## Hg7Cd24PtTe32 in P2
r2SCAN+rVV10 results
net spin moment: 0.00 μB per atom

## KCoN in Pnma, NM calculation
r²SCAN results
mass density: 3.42 g cm⁻³
energy of cohesion: 3.46 eV/atom
density of states at the Fermi energy: 1.403 per eV per atom

## Re$_{3}$Se$_{4}$Br in P2$_{1}$/c, gap: G0W0, wavelength: 589, thickness: 500
an independent-particle absorption spectrum (r2SCAN+rVV10, shifted to G0W0's gap) results
computed optical absorption edge minus bandgap: 0.11 eV
real refractive index (589 nm): 3.41
birefringence at a wavelength of 589 nm: 0.284

## UBr3F in C2/m
r2SCAN+D4 results
computed difference between the minimum direct gap and the fundamental band gap of the freestanding monolayer: 0.04 eV
isolated-layer ionization energy IE (work function if metallic): 6.35 eV
vacuum-level shift from one side of a freestanding layer to the other: 0.00 eV
computed band gap increase from bulk to freestanding monolayer: 0.07 eV
net magnetic moment per unit area of a freestanding monolayer: 8.1 μB per nm²

## Ag7Al3 in C2/m, (11-1) surface
r²SCAN results
surface energy γ: 1.06 J/m^2

## ThSiO4 in I41/amd
HSE results
E$_{f}$: -3.50 eV/atom
expt.: formation enthalpy = -2144 kJ/mol (powder, 298 K, oxide melt solution calorimetry)

## Cu$_{3}$POSe$_{3}$ in Cm
r²SCAN results
modulus of rigidity (G): 22 GPa
E: 59 GPa

## Cd$_{3}$GaO$_{4}$ (101) in Pmn2$_{1}$
r²SCAN results
surface energy γ: 0.66 J/m^2

## Sm2Cu2Tl in Cmmm
r²SCAN results
mass density: 9.35 g cm⁻³
E$_{compound}$ − E$_{competing}$ phases: -9 meV/atom
density of states at the Fermi energy: 0.82 per eV per atom

## stannite Cu$_{2}$CdGeTe$_{4}$
HSE06 with spin-orbit coupling results
computed band-gap energy: 0.45 eV

## As$_{2}$S$_{3}$ (diarsenic trisulfide) in P$\bar{1}$, (001)-oriented surface
HSE06, as a correction to r2SCAN+rVV10 results
ionization energy of the lowest-energy surface (HSE06): 6.05 eV
EA (HSE06): 4.26 eV

## NaTbCdTe$_{3}$ in Cmcm
HSE results
remark: 4f levels left out
computed minimum vertical gap between the valence and conduction bands: 2.14 eV
computed fundamental gap including spin–orbit effects: 1.77 eV

## monoclinic lanthanum dititanate, Cr$_{Ti}$
r2SCAN, against HSE06's band edges results
defect donor level below the conduction band edge: 2.53 eV
depth of the deepest energy level introduced by chromium: 2.01 eV
acceptor level position above E$_{v}$: 2.48 eV

## ZrVO$_{4}$ in I4$_{1}$/a, element: O
r2SCAN+U results
O vacancy formation energy E$_{vac}$ at the surface: 4.00 eV

## In$_{9}$As$_{8}$N in P1
r²SCAN results
mean atomic volume: 26.7 Å^3/atom

## NaLa(CO$_{3}$)$_{2}$ in Pmc2$_{1}$
r²SCAN results
mean atomic volume: 12.0 Å^3/atom